Simulation summary

- orthorhombic Mg2Pt (Pnma): r2SCAN, for the best-conducting or the mean polarisation energy of the lowest plasmon for the best-conducting or the mean polarisation 14.00 eV
- orthorhombic BLi4N5 (Cmmm): HSE06 hybrid DFT (remark: without LO-TO splitting) highest zone-center phonon 2179 cm-1
- orthorhombic AuTe5Ti (Cmcm): r2SCAN+rVV10, from the Fermi surface mean plasma frequency 3.08 eV
- ThRuSi2 (Cmcm): DFT (PBEsol) magnetic moment 0.00 μB/atom
- orthorhombic BNZr2 (Cmcm): PBEsol, at 300 K with vibrations volume at 300 K with vibrations by PBEsol 12.70 Å³ per atom
- tetragonal BLaNNi (P4/nmm): r2SCAN meta-GGA density 7.12 g/cm³, energy above competing phases 4 meV/atom, cohesive energy 5.93 eV/atom, states at Fermi level 0.44 per eV per atom
- YbAuSi (Imm2): r2SCAN meta-GGA calculated band gap 0.00 eV
- triclinic O13S4Sr (P1): r2SCAN+rVV10 static dielectric constant 5.6
- tetragonal AsCdCuSe4 (I-4): r2SCAN with spin-orbit coupling overall share of the conduction edge's spins on one axis in r2SCAN 50 %, valley splitting of the valence edge in r2SCAN 0.000 meV
- orthorhombic barium bromide (Pca21): r2SCAN meta-GGA density 4.17 g/cm³, energy above competing phases 32 meV/atom, cohesive energy 4.08 eV/atom [experiment: BaBr2 (C23, Pnma): density = 4.781 g/cm³; BaBr2 (Pnma): cohesive energy = 275.8 kcal/mol]
- trigonal AgAu7CoCu2O2 (P3m1): r2SCAN+rVV10 volume 14.5 Å³/atom
- β-lithium phosphate: r2SCAN meta-GGA formation energy -2.59 eV/atom [experiment: formation enthalpy = -2096 kJ/mol (powder, 298.15 K, evaluated thermochemical data)]
- tetragonal NaSe4Tl3 (I422): r2SCAN+rVV10 calculated least direct gap 1.15 eV
- Sm2O2S (P-3m1): derived from HSE06 and from r2SCAN's bands with HSE06's correction to the gap (with spin-orbit coupling) (remark: 4f levels left out) calculated band gap with spin-orbit coupling 3.89 eV
- tetragonal AgF5Hf (I-4), gap: HSE06, wavelength: 589, thickness: 500: PBEsol with independent particles and HSE06's gap, at 589 nm refractive index at 589 nm, if that lies below the direct gap 1.49, birefringence at 589 nm, if that lies below the direct gap 0.056
- monoclinic bismuth bromide (C2/m): DD-r2SCANH with spin-orbit coupling excess of the least direct gap over the band gap by DD-r2SCANH 0.00 eV
- LiGa2 (P4/nmm): r2SCAN meta-GGA volume 17.8 Å³/atom
- hexagonal CaZn2 (P6/mmm): DFT (PBEsol) formation energy -0.25 eV/atom [experiment: CaZn2 (Imma): formation enthalpy = -22.5 kcal/mol, or -0.325 eV/atom (298 K)]
- Nb2O5 (C2): HSE06 hybrid DFT calculated band gap 3.28 eV [experiment: Nb2O5 (phase not stated): band gap = 3.4 eV (n-type)]
- BaSnS2 (Cc): r2SCAN+rVV10 volume 29.4 Å³/atom [experiment: BaSnS2 (P21/c): volume = 28.57 Å³/atom (diffraction)]
- rhombohedral Ho3Mg2P2Si2 (R-3m): r2SCAN meta-GGA density 5.48 g/cm³, energy above competing phases 124 meV/atom, states at Fermi level 0.30 per eV per atom
- orthorhombic CsNaO3Ti (Cmcm): r2SCAN+rVV10 change of the mean refractive index with pressure 7.06 10⁻³ per GPa, largest stress-optic coefficient 3.4 per TPa, largest acousto-optic figure of merit for longitudinal sound 3.57 10⁻¹⁵ s³/kg, largest Brillouin figure n⁷p²/ρv 128.4 10⁻⁹ m² s/kg
- rhombohedral BaLi2Mg2Si2 (R-3m): PBEsol with the coupling to phonons Sommerfeld coefficient γ 2.36 mJ/(mol K²)
- antiperovskite Mn3NZn (Pm-3m): r2SCAN meta-GGA largest atomic moment 3.02 μB, magnetisation 0.00 T, size of the spin polarisation at Fermi level 0.0 %, lead of parallel spins over the best other order -23 meV per magnetic atom [experiment: ordered moment = 0.617 μB (cubic, for Mn, 4.2 K, Mn I site)]
- cubic AgS2Sc (Fd-3m): r2SCAN, of the electrons alone, at long wavelengths refractive index 2.840, birefringence 0.000
- rhombohedral Hf2N3Nb (R3m): r2SCAN meta-GGA volume 11.3 Å³/atom
- hexagonal Hg4Nb3S6 (P-62m): r2SCAN meta-GGA formation energy -0.87 eV/atom
- rhombohedral BiIrTe (R3): rev-vdW-DF2 formation energy -0.19 eV/atom
- tetragonal AlNaSe2 (I4/mcm): DD-r2SCANH with spin-orbit coupling calculated band gap 4.12 eV
- trigonal LiMo3O8Y (P3m1): r2SCAN+U quadrupole coupling of ⁷Li 0.205 MHz
- BaSrHfTiO6 (P4mm): r2SCAN meta-GGA volume 13.3 Å³/atom
- hexagonal IrSiTh (P63/mmc): linear response in PBEsol electron-phonon coupling λ 1.38